HSE predicts that intermetallic Co2AlGa2 (space group No. 164) has a bulk modulus K of 157 GPa.

r2SCAN+rVV10 predicts that W3GeSi5 (space group No. 107) has a DOS near E_F (about ±0.2 eV) of 0.077 states/eV per atom.

When Li3NbO4 (C2/m) is measured, the volume is 9.39 Å³/atom (20 K, diffraction). r²SCAN predicts that lithium niobium oxide (Li3NbO4) (space group No. 121) has a volume per atom of 11.3 Å³ per atom.

r²SCAN predicts that C40 CrSi2 (space group P6222) has a lowest optical phonon frequency at Γ (imaginary shown as negative) of 210.5 1/cm.